Computed values

Ba2BiTaO6 (Pmm2, no. 25), keeping the Pb2BiTaO6 lattice by rev-vdW-DF2 -> calculated bandgap 1.72 eV [lab value: Ba2BiTaO6 (R-3): band gap = 3.2 eV (film, 40 nm, optical absorption)]
SbSe3 (P4/mmm, no. 123) by DFT-PBEsol -> enthalpy of formation 0.10 eV per atom
zinc oxide (ZnO) (F-43m, no. 216), (110)-plane biaxial strain: -1.5% by Tersoff (force field) -> average volume per atom 11.7 Å3/atom [lab value: unstrained ZnO (P63mc): volume = 11.90 Å³/atom (293 K, diffraction)]
TiCrN2 (P2/m, no. 10), shear strain of +3% between the [001] and [010] directions by DFT-PBEsol -> average nearest-neighbor distance 2.017 Å, min. Ti–1NN distance 2.015 Å, maximum first-shell bond length around titanium 2.147 Å
HfVO4 (P-4m2, no. 115) by DFT-PBEsol -> mass density 8.165 g cm⁻³, a 3.442 Å, c 5.037 Å, mean distance d_avg of the 4 nearest atoms from the V site 1.945 Å
molybdenum diselenide (MoSe2), 2D form, in-plane uniaxial ε = +2.4%, ⊥ shortest lattice translation, other dimensions kept constant by DFT (LDA) -> electron affinity (EA) 3.95 eV
Y2TaNbO8 (C2) by MACE-MPA-0 (machine-learned potential) (remark: without LO-TO splitting) -> highest phonon wavenumber at q = 0 (without LO–TO splitting) 775 cm^-1
pyrite-type ruthenium dioxide by DFT-PBEsol -> average DOS within approximately ±0.4 eV of the Fermi level 0.486 states/eV per atom, Hill shear modulus 162.2 GPa, E_Hill 415.2 GPa, elastic stiffness constant C11 505.2 GPa, elastic stiffness constant C12 218.1 GPa, elastic stiffness constant C44 176.1 GPa [lab value: C44 = 144 GPa (Brillouin scattering)]
hafnium disulfide (HfS2) (P-3m1, no. 164), keeping the HfSe2 lattice by PBE+D3(BJ) -> lowest ω_opt(Γ) (< 0 if imaginary) 137.2 cm^-1
Ag6TeSe5 (P3m1, no. 156) by PET-OMat-S (machine-learned potential) -> average volume per atom 26.9 Å3/atom
ordered MnS0.5Se0.5 (C2/m, no. 12) by DFT (LDA) -> calculated bandgap 0.15 eV
YSc4N5 (R-3m, no. 166) by DFT-PBE -> average volume per atom 12.2 Å3/atom
SrVBi2 (I4/mmm) by DFT-PBE -> magnetic moment 0.74 μB per atom
InGaBi2 (P-4m2) by PET-MAD-S 1.6 (machine-learned potential) (remark: without LO-TO splitting) -> highest phonon wavenumber at q = 0 (without LO–TO splitting) 178 cm^-1
ordered Zr0.5Ti0.5O2 (P-4m2, no. 115) by DFT-PBE -> calculated bandgap 2.40 eV [lab value: Zr0.5Ti0.5O2 (alloy, Pbcn): band gap = 3.65 eV (diffuse reflectance at room temperature)]
WMoS2Se2 (P3m1), -2% biaxial strain in the (0001) plane by PBE+D3(BJ) -> energy difference ΔE with respect to the unstrained lattice 12.45 meV/atom, mean in-plane stress σ∥ (positive = tensile) -5.569 GPa
rock-salt LiCl (Fm-3m), at 1.5 GPa by RPBE -> effective mass of electrons 0.48 m_0
CePtGa3 (I-4m2, no. 119) by DFT-PBEsol -> a 4.155 Å, c 10.61 Å, mass density 9.867 g cm⁻³, average nearest-neighbor distance 2.615 Å
ordered TiS1.5Se0.5 (P3m1, no. 156), keeping the Hf2S3Se lattice by DFT-HSE06 -> calculated Eg^dir 0.665 eV
Ni3Cu3In2 (R3m), at 3 GPa by DFT (LDA) -> average DOS within approximately ±0.2 eV of the Fermi level 0.508 states/eV per atom
Ag2PdO2 (Immm, no. 71), under 2 GPa by DFT-r2SCAN -> lowest ω_opt(Γ) (< 0 if imaginary) 35.90 cm^-1
MoRe3 (Pmm2) by DFT-PBEsol -> average volume per atom 14.8 Å3/atom
MgCdNi4O8 (F-43m) by PET-OMat-S (machine-learned potential) -> average volume per atom 11.0 Å3/atom
CSi2 (C2/m) by DFT-PBE -> mass density 2.803 g cm⁻³, average nearest-neighbor distance 1.821 Å, a 11.30 Å, lattice parameter b 3.239 Å, c 4.898 Å, β (conventional cell) 115.7 °